At the HSE06 level, Gd2SiO5 (P21/c) shows a calculated energy gap of 6.50 eV. Experimentally, Gd2SiO5 (P21/c) has a band gap of 5.95 eV.
At the r²SCAN level, Ir2LuSi (I4_1/amd) shows a formation enthalpy of -1.07 eV per atom.
According to r²SCAN, the (110) surface plane of chalcopyrite BeN2Si has an E_vac − E_VBM of 6.37 eV.
According to rev-vdW-DF2, S5Ti (Cmcm) has a formation enthalpy of -0.66 eV per atom.
At the HSE06 level, zircon-type LuO4V shows a N_v*K* (electrons, HSE06) of 1, a minimum eigenvalue of the electron effective mass tensor at the HSE06 level of 0.94 m₀, a HSE06 electron effective mass along the heaviest direction of 1.32 m₀, a minimum same-k energy spacing from the lowest conduction band to the next near the conduction band minimum in HSE06 of 0.60 eV, an assured electron complexity factor (HSE06) of 1 and an assured HSE06 electron DOS effective mass of 1.15 m₀.
At the r²SCAN level, the (010) surface plane of Cu2GeTe3 (Imm2) shows a surface formation energy of 0.33 J/m².
At the the study of a defect (r2SCAN, against HSE06's band edges, with one trapped carrier's self-interaction removed) level, a substitutional N impurity at the S site in B3 BeS shows a defect formation energy for a midgap Fermi level, minimized over the allowed atomic chemical potentials of 0.99 eV.
According to r²SCAN, Li2O3Pt (Fddd) (no spin) has a theoretical density of 7.65 g cm⁻³ and a cohesive energy (E_coh) of 4.39 eV per atom.
At the r2SCAN+rVV10 level, Ba4Bi3 (I-43d) shows a formation enthalpy of -1.17 eV per atom.
According to r2SCAN+rVV10, the (013) surface plane of Ge2SSe (Pmc2_1) has a surface formation energy of 0.37 J/m².
At the r2SCAN+D4 level, Ta2PtTe7 (C2/m) shows an equilibrium crystal shape (ECS) elongation of 1.47, a flatness of the equilibrium crystal shape of 2.47, a percentage area of the main crystallographic form in the equilibrium habit of 59 %, a ⟨γ⟩_Wulff of 0.28 J/m², a ΔE_f (5 nm particle) of -0.315 eV per atom and an ECS sphericity of 0.71.
At the r²SCAN level, CS4Sc8 (R-3m) shows a volume per atom of 19.0 Å3/atom.
According to r2SCAN+rVV10, Ca2InPt2 (C2/c) has an equilibrium crystal shape (ECS) elongation of 1.12, a flatness of the equilibrium crystal shape of 1.008, a percentage area of the main crystallographic form in the equilibrium habit of 17 %, a ⟨γ⟩_Wulff of 1.16 J/m², a ΔE_f (5 nm particle) of -0.764 eV per atom and an ECS sphericity of 0.96.
According to revTPSS, Cu3Ni3Ti2 (Pmm2) has a net magnetization of 0.00 μ_B/atom.
At the r2SCAN+rVV10 level, the (021) surface plane of Ba2CdSb2 (Cmc2_1) shows a surface formation energy of 0.63 J/m².
At the r²SCAN level, CuK2S4Ta (Fddd) shows a theoretical density of 3.53 g cm⁻³, a formation energy with respect to competing phases of -4 meV per atom and a cohesive energy (E_coh) of 4.42 eV per atom.
According to r²SCAN, C5ScTa5 (Cm) has a net magnetization of 0.00 μ_B/atom.
According to HSE06, Ba2BiInSe5 (Cmc2_1) has a calculated energy gap of 1.79 eV. Experiment gives it a band gap of 1.4 eV.
According to r²SCAN, HV4Zr2 (Cm) (no spin) has a theoretical density of 6.33 g cm⁻³, a cohesive energy (E_coh) of 4.68 eV per atom and a total density of states (TDOS) at E_F of 1.652 per eV per atom.
According to HSE06, KLaO2 (R-3m) has a net magnetization of 0.00 μ_B/atom.
According to r2SCAN+DMFT at 600 K with a fixed double counting, CCo2Ge2La2 (C2/m) (double counting: fixed, kelvin: 600) has a percentage of magnetic-ion-derived states at the poorer edge of the DMFT gap E_g, reported as 0 if E_g is zero or set by a wide band of 0.00 %.
According to LDA, AlSiW (P3_212) has a formation enthalpy of -0.31 eV per atom.
According to r²SCAN, NbO4Ru (I4_1md) has a shear modulus of 100 GPa and a Young modulus of 265 GPa.
According to r2SCAN+rVV10, CuRbTe3Zr (P2_1/m) has a splitting between the lowest and next conduction bands at the conduction band minimum of 0.33 eV, a minimum splitting between the top two valence bands near the VBM of 0.10 eV, a smallest principal effective mass of holes of 0.19 m₀, a m_h* along the heaviest direction of 9.08 m₀, a depth of the highest opposite-spin valence state below the valence band maximum of 0.00 eV and a VB1–VB2 splitting at the VBM of 0.23 eV.
At the r2SCAN+rVV10 level, Pb3S4Sr (Pm-3m) shows a net magnetization of 0.00 μ_B/atom.
At the r2SCAN+rVV10 level, LiO6ScSi2 pyroxene (C2/c) shows a formation enthalpy of -3.22 eV per atom.
According to r2SCAN+rVV10, La3TlO (Pm-3m) has a volume per atom of 25.9 Å3/atom.
At the the study of adsorption in HSE06 (starting from r2SCAN's structures) level, the (211) surface of Zr3Ge2 (P4/mbm) shows an E_ad of O using HSE06 of -3.151 eV.
At the r²SCAN level, the (101) surface plane of MgO3Sn2 (Pnma) shows a surface formation energy of 0.51 J/m².
According to r²SCAN, the (100) surface plane of B20 GeRh has a surface formation energy of 1.32 J/m².
At the r²SCAN level, MgVSi2O6 (C2/c) shows a formation enthalpy of -2.88 eV per atom.
According to r²SCAN, Co15Ga16 (Fm-3m) has a calculated energy gap of 0.00 eV.